Formula & Symmetry & System & experiment & Functional & Result \\
\hline
trigonal Br₃LuSe₂W & No. 143 & - & - & an independent-particle absorption spectrum (r2SCAN+rVV10, shifted to HSE06's gap) & Δn(589 nm) 0.566; refractive index at 589 nm 2.74; calculated absorption onset offset E_onset − Eg 0.00 eV \\
orthorhombic HgS₂Ta & No. 39 & wavelength: 1100, thickness: 10 & - & r2SCAN & a* 2; CIELAB yellow-blue coordinate b* -5; CIELAB chroma 6; solar absorption efficiency of a flat surface 62 %; light transmittance τv of a layer of thickness 10 nm under daylight illumination 68 %; spectral bandwidth of optical hyperbolicity 0.83 eV \\
hexagonal CsLuO₂ & No. 194 & - & - & r2SCAN & bulk modulus B0 92 GPa \\
tetragonal ClCrS & No. 109 & - & - & r2SCAN+rVV10 & calculated energy band gap 1.7 eV \\
monoclinic As₄Ba₃Cd₂ & No. 12 & - & volume 29.56 Å³/atom (296 K, diffraction) & r2SCAN+rVV10 & mean atomic volume 29 Å3/atom \\
NbI2Cl3 & Pmmn & - & - & r2SCAN+rVV10 & formation enthalpy -1.1 eV per atom \\
tetragonal HgPd₅Se & No. 123 & - & - & r2SCAN, from the Fermi surface & ⟨ωp⟩ 2.97 eV \\
monoclinic Ga₄O₇Sr & No. 15 & - & - & r2SCAN & splitting between the top two valence bands at the VBM 0.51 eV; smallest vertical gap to the next band up among states near the conduction band edge 2.64 eV; minimum VB1–VB2 splitting over states near the VBM 0.44 eV; magnitude of the exchange splitting of the conduction band edge 0.00 eV; energy separation between the VBM and the opposite-spin valence band edge 0.00 eV \\
tetragonal Pb₄Pt & No. 125 & - & - & r2SCAN & net magnetization 0.0 μB/atom \\
orthorhombic CuScSrTe₃ & No. 63 & - & - & r2SCAN+rVV10 & formation enthalpy -1.3 eV per atom \\
orthorhombic F₆I₂W & No. 42 & - & - & optB86b-vdW & formation enthalpy -2.1 eV per atom \\
orthorhombic LaNiSr₂ & No. 63 & - & - & isotropic Eliashberg theory in PBEsol & superconducting Tc within the isotropic approximation to Eliashberg theory 0.2 K \\